Simulation summary

Hf3Se5Te [Cm], sheet, 2 layers | PBE+D3(BJ) | cleavage energy 0.44 J/m2
CaMgH₄ [P2₁/m], (100) slab, d_slab = 11.5 Å | HSE06+D3(BJ) | calculated minimum direct band gap 4.082 eV
1T-TiSe₂, ultrathin sheet, 5-layer stack | LDA (VWN) | density of states within about 0.2 eV of the Fermi energy 0.328 states/eV per atom
BaSrCuO₃ [Imm2], (010) slab, d_slab = 6.0 Å | PBEsol | mean nearest-neighbour (NN) spacing 2.128 Å | film thickness t from the outermost nuclear positions 3.972 Å | separation of the closest pair of atoms 1.878 Å
Hg [P6/mmm], neutral O interstitial, 27-atom cell, from the pure elements | PBE | E_f 0.41 eV
CdSnSi2O7 [C2], In substituting for Si, 1 in 6 | LDA (remark: doubtful: it includes the strain energy of another functional's geometry) | substitution energy E_sub 7.02 eV
MgCdZn₄O₆ [R3], neutral missing Zn atom (v_{Zn}) (site 1 of 2), 24-atom host supercell | HSE03 (remark: doubtful: the moment doesn't fit the electron count, so bands are partly filled on this k-mesh) | calculated largest energy gap near the Fermi level 1.724 eV | calculated HOMO-LUMO energy gap ΔEHL 0.000 eV | M_tot per cell 1.5 μB | largest local magnetic moment (spin contribution) 0.582 μB
Pd₂Ni₃ [C2/m], (100) slab, d_slab = 7.4 Å | PBEsol | density of states within about 0.2 eV of the Fermi energy 1.769 states/eV per atom | spin polarisation of the electronic states near the Fermi level -81.07 % | largest local magnetic moment (spin contribution) 0.906 μB
ordered AlP₀.₅As₀.₅ [P3m1], In incorporated on the Al sublattice (In_{Al}) (next to 3 As and 1 P), 1 of 18 replaced | PBEsol | lattice parameter a 3.952 Å | unit-cell edge length c 6.489 Å | average distance from the dopant site to its 4 nearest neighbors 2.559 Å | relative change in mean atomic volume 1.084 %
CoCu [C2/m] | PBEsol | lattice parameter a 8.180 Å | cell parameter along the b axis 2.458 Å | unit-cell edge length c 4.377 Å | mass per unit volume 9.365 g/cc | mean nearest-neighbour (NN) spacing 2.409 Å | β (conventional cell) 99.26 degrees
SnSeS [Imma], (110) slab, d_slab = 10.8 Å | HSE06@PBE | calculated VBM–CBM gap 1.29 eV; vs experiment: SnSeS (alloy, P-3m1): band gap 1.59 eV (nanostructure, diffuse reflectance)
Co3V2Si4 [P-3m1], neutral Co vacancy (next to 8 Si), 36-atom cell | PBEsol | density of states within about 0.4 eV of the Fermi energy 0.526 states/eV per atom
IrPt₃Si₄ [Pm] | r2SCAN+rVV10 (remark: doubtful: it includes the strain energy of another functional's geometry) | formation energy per atom -0.75 eV atom⁻¹
ordered SrSe₀.₅S₀.₅ [P4/mmm] | PET-OMat-S+D3(BJ) (machine-learned potential) | enthalpy of mixing ΔH_mix from the Fm-3m end members SrSe and SrS 14.74 meV per atom
MgScGaO₄ [R3m] | LDA | direction-averaged hole mass mh (harmonic mean) 1.461 m_0
Si3H, neutral Si vacancy (site 3 of 3) in a sheet, 32-atom cell, H-rich | SevenNet-0 (machine-learned potential) | E_f 2.19 eV
ordered MgCl₁.₅Br₀.₅ [P-6m2] | PET-OMAD-S (machine-learned potential) | lowest ω_opt(Γ) (< 0 if imaginary) 47.26 cm-1
BP, Al substituting for B in a sheet, 1 in 16 | PBE | substitution energy E_sub 1.16 eV
ordered NiGe₀.₅Si₀.₅ [Pmm2], (110) slab, d_slab = 4.5 Å | PBEsol | density of states within about 0.2 eV of the Fermi energy 0.389 states/eV per atom
ordered Ga₀.₅Al₀.₅As₀.₂₅P₀.₇₅ [Fmm2] | HSE06@PBE | calculated VBM–CBM gap 2.16 eV
HfO₂, (100) surface slab, about 8 Å thick, with selenium in place of the outermost oxygen | HSE06@PBE | calculated VBM–CBM gap 1.68 eV
ordered Hf₀.₅Ti₀.₅SSe [P2/m], ultrathin sheet, 1 monolayer | r2SCAN (remark: doubtful: it includes the strain energy of another functional's geometry) | formation energy per atom -1.50 eV atom⁻¹
HfTi₃AuZn [Cm] | PET-OMat-S (machine-learned potential) | volume 17.7 A^3/atom
ordered MgSn₀.₅Si₀.₅N₂ [I-4] | PET-MAD-S 1.6+D3(BJ) (machine-learned potential) (remark: without LO-TO splitting) | top zone-centre optical mode 794 cm-1
HfTaTe4 [P2/m], sheet, 1 layer | LDA | density of states within about 0.2 eV of the Fermi energy 0.517 states/eV per atom
monoclinic Cu2GeS3 [Cc], (010) surface, 11.2 Å film | HSEsol | valence band maximum below the vacuum level 5.84 eV
InAlSb2 [P3m1], (11-20) surface, 4.5 Å film | PBE0@PBE | calculated minimum direct band gap 2.733 eV
TiIrO4 [I-4m2] | PBE | lattice parameter a 3.864 Å | unit-cell edge length c 9.876 Å | mass per unit volume 6.849 g/cc | mean nearest-neighbour (NN) spacing 1.980 Å | separation of the closest pair of atoms 1.976 Å
hexagonal LiO, neutral missing Li atom (v_{Li}) (site 1 of 2), lithium-rich, 32 atoms/cell | PBEsol | E_f 3.51 eV
Li₂SiO₃ [Cmc2₁], (110) slab, d_slab = 14.0 Å | r2SCAN | valence band maximum below the vacuum level 6.02 eV
InGaSeTe [R3m] | HSE06 (remark: doubtful: the step to a band edge, which was taken from another method's bands, may not hold here) | calculated VBM–CBM gap 0.44 eV
CaCu5-type LaCu₅ [P6/mmm], Hf incorporated on the La sublattice (Hf_{La}), doped with 16.7% hafnium | rev-vdW-DF2 | density of states within about 0.4 eV of the Fermi energy 0.591 states/eV per atom